First-principles data

Calculations on AlGaAs2 (space group P3m1, no. 156) (on the lattice of AlGaP2) with DFT (PBE) yield a static dielectric constant of 11.9. With r²SCAN+D4, we obtain for AlN (+1% biaxial strain in the (0001) plane) a static dielectric constant of 8.3. Experimentally, unstrained AlN (wurtzite, P63mc) has a static permittivity of 9 (at 1 MHz). Calculations on Be3ZnO4 (space group Amm2, no. 38) with DFT (PBE) yield a static dielectric constant of 8.7. With DFT (PBE), we obtain for GeSiO4 (space group Cmmm) (+1% uniaxial strain along [100]) a static dielectric constant of 13.9. Calculations on CsAlO2 (space group Fd-3m) with DFT (PBEsol) yield a static dielectric constant of 14.7. Calculations on KZnLaH6 (space group P3m1, no. 156) (+4.5% shear strain between [0001] and [1-100]) with DFT (PBEsol) yield a static dielectric constant of 25.2. Calculations on NaLiH2 (space group P4/mmm) with DFT (PBEsol) yield a static dielectric constant of 74.3. With PBE+D3, we obtain for rock salt LiI a static dielectric constant of 17.8. Measurements on LiI (Fm-3m) find a static permittivity of 16.85. With DFT-LDA, we obtain for YIn2N3 (space group P-3m1, no. 164) (remark: doubtful) a static dielectric constant of 38.4. Calculations on InGa2P3 (space group I-4m2, no. 119) (-3.6% uniaxial strain along [100], other dimensions held) with r2SCAN meta-GGA yield a static dielectric constant of 11.6. With DFT-LDA, we obtain for NaCl-type BaO (remark: doubtful) a static dielectric constant of 58.7. As measured, it has a static permittivity of 34 (rocksalt). With DFT (PBEsol), we obtain for SbNbO4 (space group Pna2_1, no. 33) (-0.5% biaxial strain in the (001) plane) a static dielectric constant of 64.1. With DFT (PBEsol), we obtain for Sr2NCl (space group R-3m) (+2% biaxial strain in the (0001) plane) a static dielectric constant of 16.3. With DFT (PBE), we obtain for MgZn3O4 (space group I-42m, no. 121) (+1.5% biaxial strain in the (001) plane) (remark: doubtful) a static dielectric constant of 9.1. Calculations on SnO2 (space group P6_3mc, no. 186) (+3% biaxial strain in the (0001) plane) with PBE+D3(BJ) (remark: doubtful) yield a static dielectric constant of 10.8. When unstrained SnO2 (cassiterite, P42/mnm) is measured, the static permittivity is 14 (natural mineral, dielectric-liquid separation method). With DFT-LDA, we obtain for argutite (GeO2) (at 4 GPa) a static dielectric constant of 12.4. Measurements on GeO2 (P42/mnm) at ambient pressure find a static permittivity of 14.5 (single crystal, in the basal plane, infrared reflectance). With DFT (PBEsol), we obtain for KCNTe (space group Pbcm) a static dielectric constant of 7.6. Calculations on Na5Cl4Br (space group R-3m, no. 166) (-2.25% biaxial strain in the (0001) plane, other dimensions held) with DFT (PBEsol) yield a static dielectric constant of 5.5. With r2SCAN meta-GGA, we obtain for KBiTe2 (space group R-3m, no. 166) (+0.8% biaxial strain in the (0001) plane) a static dielectric constant of 37.0. Calculations on GaN (+2% biaxial strain in the (0001) plane) with DFT (PBE) yield a static dielectric constant of 11.5. Experimentally, unstrained GaN (hexagonal, P63mc) has a static permittivity of 9 (298 K). With r2SCAN meta-GGA, we obtain for KCaCO3F (space group P-6m2, no. 187) a static dielectric constant of 7.4. With r2SCAN meta-GGA, we obtain for anatase HfO2 (space group I4_1/amd, no. 141) a static dielectric constant of 12.7. Experimentally, HfO2 (phase not stated) has a static permittivity of 25 (gate dielectric). With DFT (PBEsol), we obtain for wurtzite ZnS a static dielectric constant of 8.9. Measurements on ZnS (sphalerite, F-43m) find a static permittivity of 8.3 (at 10^12 Hz). With r2SCAN meta-GGA, we obtain for Al4P3As (space group Amm2, no. 38) a static dielectric constant of 9.7.